{"formula": "ordered Ta0.5Nb0.5W", "sg": "P2/m, no. 10", "xc": "PBEsol", "mean atomic volume [Å³/atom]": 16.5}
{"formula": "NiSi2", "sg": "Fm-3m", "xc": "PBE", "mean atomic volume [Å³/atom]": 13.5, "experiment": "volume 13.17 Å³/atom (diffraction)"}
{"formula": "Pt7Ge2Si2", "sg": "P3m1", "xc": "SevenNet-l3i5 (machine-learned potential)", "mean atomic volume [Å³/atom]": 16.6}
{"formula": "NbMoN2", "sg": "P-3m1, no. 164", "case": "+2% (11-20) biaxial strain", "xc": "PBE", "mean atomic volume [Å³/atom]": 10.9}
{"formula": "ordered Cs0.6Rb0.4Br0.4I0.6", "sg": "I4/mmm, no. 139", "case": "[001] axis strained uniaxially by +1.6%", "xc": "PBEsol", "mean atomic volume [Å³/atom]": 50.1}
{"formula": "HfZrSi2O8", "sg": "C222", "case": "-0.5% uniaxial strain along [100]", "xc": "PBE", "mean atomic volume [Å³/atom]": 11.6}
{"formula": "β-bismuth monoiodide", "sg": "C2/m, no. 12", "xc": "LDA", "mean atomic volume [Å³/atom]": 38.4, "experiment": "volume 39.78 Å³/atom (diffraction)"}
{"formula": "Na2CdSiO4", "sg": "C222_1, no. 20", "xc": "MACE-MPA-0 (machine-learned potential)", "mean atomic volume [Å³/atom]": 14.8}
{"formula": "BiTaSe4", "sg": "Cm, no. 8", "xc": "PET-OMat-S (machine-learned potential)", "mean atomic volume [Å³/atom]": 29.8}
{"formula": "NiAs-type nickel antimonide", "case": "P63/mmc before relaxation", "xc": "PBEsol", "mean atomic volume [Å³/atom]": 16.8, "experiment": "volume 17.22 Å³/atom (diffraction)"}
{"formula": "Y3NbO7", "sg": "Cmmm, no. 65", "xc": "PET-MAD-S 1.6 (machine-learned potential)", "mean atomic volume [Å³/atom]": 13.5}
{"formula": "ordered PbZr0.5Ti0.5O3", "sg": "Pmm2, no. 25", "xc": "PBE", "mean atomic volume [Å³/atom]": 14.3}
{"formula": "ordered InGa0.5Al0.5O3", "sg": "P-6m2, no. 187", "case": "[0001] axis strained uniaxially by +3%", "xc": "PBE", "mean atomic volume [Å³/atom]": 11.7}
{"formula": "Ti2W2AlC3", "sg": "P3m1", "case": "-1% uniaxial strain along [0001]", "xc": "r2SCAN", "mean atomic volume [Å³/atom]": 11.9}
{"formula": "ordered TiNiGe0.25Si0.75", "sg": "Pm, no. 6", "case": "under 4 GPa", "xc": "MACE-MPA-0 (machine-learned potential)", "mean atomic volume [Å³/atom]": 13.2}
{"formula": "LiCu2", "sg": "P-3m1, no. 164", "xc": "PET-OMAD-S (machine-learned potential)", "mean atomic volume [Å³/atom]": 11.8}
{"formula": "LiCoPO4 (lithium cobalt phosphate)", "sg": "I-4, no. 82", "xc": "PET-OMat-S (machine-learned potential)", "mean atomic volume [Å³/atom]": 12.3, "experiment": "LiCoPO4 (Pnma): volume 10.12 Å³/atom (298 K, diffraction)"}
{"formula": "Ag3NbSe4", "sg": "P-42m", "xc": "PBEsol", "mean atomic volume [Å³/atom]": 24.7}
{"formula": "TaNbN2", "sg": "C2", "case": "+1% biaxial strain in the (010) plane", "xc": "PET-MAD-S 1.6 (machine-learned potential)", "mean atomic volume [Å³/atom]": 11.6}
{"formula": "Ge3Si11", "sg": "Imm2, no. 44", "case": "under 3 GPa", "xc": "r2SCAN+rVV10", "mean atomic volume [Å³/atom]": 20.0}
{"formula": "BeSiN2 (beryllium silicon nitride)", "sg": "P-6m2, no. 187", "xc": "PBEsol", "mean atomic volume [Å³/atom]": 9.4, "experiment": "BeSiN2 (Pna21): volume 8.36 Å³/atom (diffraction)"}
{"formula": "TiPt6Si6", "sg": "P6/mmm, no. 191", "case": "under 10 GPa", "xc": "SCAN", "remark": "doubtful", "mean atomic volume [Å³/atom]": 14.2}
{"formula": "MgZn2O3", "sg": "Cmc2_1, no. 36", "case": "-1.5% (001) biaxial strain", "xc": "PET-MAD-S 1.6 (machine-learned potential)", "mean atomic volume [Å³/atom]": 11.6}
{"formula": "La2YLuO6", "sg": "P21/c", "case": "+2% biaxial strain in the (001) plane", "xc": "PBE", "mean atomic volume [Å³/atom]": 15.4}